Computed values

PET-MAD-S 1.6 (machine-learned potential) predicts that BaHgAsF (P4/nmm) has a mean atomic volume of 23.6 Å3/atom.
r²SCAN gives the Fe-Mn-Co-Ni compound FeMnCo₂Ni₈ (P3̄1m) a mean atomic volume of 10.9 Å3/atom.
MACE-MPA-0 (machine-learned potential) predicts that La3YIn4 (P4/mmm) has a mean atomic volume of 29.9 Å3/atom.
PBEsol gives the Hf-Zn-In-Pb compound Hf₆Zn₄InPb (I4/mmm) (+1% biaxial strain in the (001) plane) a mean atomic volume of 18.9 Å3/atom.
r2SCAN-L predicts that zinc-blende HgS (-2.4% uniaxial strain along [111]) has a mean atomic volume of 26.5 Å3/atom. In experiments on unstrained HgS (F-43m), the volume is 25.05 Å³/atom (diffraction).
PET-OMat-S (machine-learned potential) predicts that the Cr-Al compound CrAl (Cmcm) has a mean atomic volume of 13.6 Å3/atom.
PBEsol gives yttrium scandium oxide (YScO₄) (Cm) (+1% biaxial strain in the (001) plane) a mean atomic volume of 11.7 Å3/atom.
r²SCAN gives the Hf-Zn-Ga compound HfZn₃Ga₃ (R3̄m) (-1.5% biaxial strain in the (0001) plane) a mean atomic volume of 17.3 Å3/atom.
MACE-MPA-0 (machine-learned potential) predicts that vanadium selenide (VSe) (P6₃/mmc) (-2.4% biaxial strain in the (10-10) plane) (remark: not the ground state) has a mean atomic volume of 17.8 Å3/atom. In experiments on unstrained VSe (P63/mmc), the volume is 16.59 Å³/atom (diffraction).
LDA predicts that HfOI₂ (R3m) has a mean atomic volume of 22.6 Å3/atom.
PBEsol gives strontium lanthanum iron oxide (Sr₂LaFe₃O₉) (P3̄m1) (+1% biaxial strain in the (0001) plane) a mean atomic volume of 11.1 Å3/atom.
SOGGA predicts that L21 FeCo₂Ge (-2% biaxial strain in the (110) plane) has a mean atomic volume of 10.9 Å3/atom.